Calculated properties

With HSE06, we obtain for BaNiO2 (Cmcm) (+2.4% biaxial strain in the (100) plane) a volume per atom of 16.3 A^3/atom. In experiments on unstrained BaNiO2 (Cmcm), the volume is 15.66 Å³/atom (diffraction).
Calculations on the Yb-Cu compound YbCu₂ (Fd3̄m) with PET-OMat-S (machine-learned potential) yield a volume per atom of 16.3 A^3/atom. When YbCu2 (Imma) is measured, the volume is 18.22 Å³/atom (diffraction).
With TPSS, we obtain for AlNbCN (P6̄m2) (remark: doubtful: it includes the strain energy of another functional's geometry) a formation enthalpy of -0.67 eV/atom.
With HSE06, we obtain for HfSi5N8 (I-4) (+1% biaxial strain in the (001) plane) a volume per atom of 10.4 A^3/atom.